Calculated properties

MACE-MPA-0 (machine-learned potential) predicts that Ba6CN2Te (space group No. 187) (remark: without LO-TO splitting) has a highest phonon wavenumber at q = 0 (without LO–TO splitting) of 352 cm⁻¹.
WC gives full-Heusler VFe2Al (uniaxial strain ε = -1.5% along [001]) (remark: doubtful) a density of states N(E) averaged over approximately E_F ± 0.2 eV of 0.090 states/eV per atom.
DFT-r2SCAN gives SnGe3 (space group No. 156) (+1.6% biaxial strain parallel to (0001)) a computed band gap of 0.0 eV.
DFT-PBEsol predicts that Ti2TaNbRu4 (space group P4/mmm) (+2.4% biaxial strain in the (001) plane) has a strain component in the direction normal to (001) of -3.084 %.
DFT-r2SCAN predicts that Sr2TiSnO6 (space group P4/mmm) (at 4 GPa) has a length of lattice vector a of 5.598 angstrom, a c of 3.973 angstrom, a mass density of 5.838 g/cm³, an average nearest-neighbour interatomic distance of 2.122 angstrom, a distance from tin to the closest atom in its first coordination shell of 1.987 angstrom and a first-shell Sn bond distance (max.) of 2.026 angstrom.
vdW-DF-C09 predicts that NiCdO4 (space group No. 38) has a net magnetic moment μ of 0.0 μB/atom.
DFT-PBEsol predicts that InGaO3 II (uniaxial strain ε = +0.5% along [0001]) has a mean strain normal to the load axis of -0.153 %.
DFT-PBEsol gives CsBa2AsBr2 (space group P-6m2) (+0.75% biaxial strain in the (0001) plane) a total energy per atom referenced to zero strain of 0.606 meV/atom and an average of the two in-plane principal stresses (tension taken as positive) of 0.350 GPa.
DFT-PBE predicts that ScVSi (space group No. 62) has a length of lattice vector a of 6.957 angstrom, a unit-cell parameter b of 3.527 angstrom and a c of 8.097 angstrom.
AM05 gives LiLaV2O7 (space group No. 119) (remark: doubtful: the gap is so narrow that the bands may be inverted) a direction-averaged hole mass m_h (harmonic mean) of 1.352 m0.
GFN1-xTB (tight binding) gives SiGe (space group No. 8) (uniaxial strain ε = +1.5% along [100]) a total energy per atom referenced to zero strain of 1.538 meV/atom and an applied uniaxial stress (σ > 0 for tension) of 1.420 GPa.
LAK predicts that Hf2ZrWC4 (space group C2/m) has a density of states N(E) averaged over approximately E_F ± 0.2 eV of 0.277 states/eV per atom.
DFT-PBE gives InGa5P3As3 (space group No. 156) (under an applied pressure of 4.5 GPa) a volume per atom of 22 Å³/atom.
TPSS predicts that Pt6GeSi2 (space group P-62m) (-3% uniaxial strain along [11-20]) has a computed band gap of 0.0 eV.
DFT-r2SCAN predicts that IrO2 (space group No. 136) (uniaxial strain ε = -1% along [001]) has a density of states N(E) averaged over approximately E_F ± 0.2 eV of 0.473 states/eV per atom, a total energy per atom referenced to zero strain of 1.708 meV/atom and an applied uniaxial stress (σ > 0 for tension) of -5.143 GPa.
DFT-r2SCAN predicts that AgCu4CoSn2 (space group No. 160) has a density of states N(E) averaged over approximately E_F ± 0.2 eV of 0.446 states/eV per atom.
vdW-DF-cx gives TiZr2NbSi4 (space group No. 25) a computed band gap of 0.0 eV.
In the lab, HgS (cinnabar, P3121) shows a longitudinal speed of sound of 2.4 km/s and a transverse speed of sound of 1.27 km/s. In the lab, HgS (phase not stated) shows a Debye temperature of 152 K (calorimetric, extrapolated to 0 K). DFT-PBE gives beta-HgS (space group No. 216) a longitudinal wave speed c_L in a polycrystal of 3.161 km/s, a speed of sound (shear waves, polycrystal) of 1.472 km/s and a Debye temperature from elastic constants of 164.4 K.
EAM (force field) predicts that Fe3PdNi2 (space group No. 12) (-2% biaxial strain parallel to (001)) has a volume per atom of 12 Å³/atom.
DFT-PBEsol predicts that Ti3V2N5 (space group No. 71) has a ΔH_f of -1.6 eV per atom.
DFT-r2SCAN predicts that Na3W4O12 (space group No. 229) has a density of states N(E) averaged over approximately E_F ± 0.4 eV of 0.172 states/eV per atom.
DFT (LDA) gives Ag2GaVTe4 (space group No. 82) a net magnetic moment μ of 0.2 μB/atom.
TPSS gives Ge3Si (space group No. 160) a computed band gap of 0.3 eV.
DFT (LDA) predicts that TiWN2 (space group No. 187) (P-6m2 chemical order, 25% hetero-pairs) has a volume per atom of 10 Å³/atom.
As measured, unstrained Y2O3 (cubic, Ia-3) has a band gap of 5.6 eV. PBE0@PBE gives Y2O3 (space group No. 11) (-0.75% biaxial strain parallel to (010)) a computed lowest direct bandgap of 5.275 eV.
BLYP gives an ultrathin sheet of MoS2 (in-plane ε_xx = ε_yy = +2.4%) an electron affinity χ of 4.7 eV.
optB88-vdW predicts that Sn2S3Se (space group No. 156) (-0.5% biaxial strain parallel to (0001)) has a computed lowest direct bandgap of 0.895 eV.
DFT-PBEsol gives HfZr2TaSi4 (space group Pmm2) a volume per atom of 17 Å³/atom.
SevenNet-0 (machine-learned potential) predicts that Rb2CdSeSO6 (space group No. 166) has a volume per atom of 17 Å³/atom.
Measurements on CrSi2 (P6222) find a highest zone-centre phonon of 456 cm⁻¹ (the highest Raman-active mode, at 295 K, by Raman spectroscopy, on a single crystal). DFT-PBEsol predicts that hexagonal CrSi2 (uniaxial strain ε = -1.2% along [0001]) (remark: without LO-TO splitting) has a highest phonon wavenumber at q = 0 (without LO–TO splitting) of 493 cm⁻¹.
DFT-PBEsol gives Cu2InScO4 (space group No. 10) (keeping the Cu2InAlO4 lattice) (remark: without LO-TO splitting) a highest phonon wavenumber at q = 0 (without LO–TO splitting) of 766 cm⁻¹.
DFT-PBEsol gives Ge2HfTiO6 (space group No. 107) (remark: without LO-TO splitting) a highest phonon wavenumber at q = 0 (without LO–TO splitting) of 846 cm⁻¹.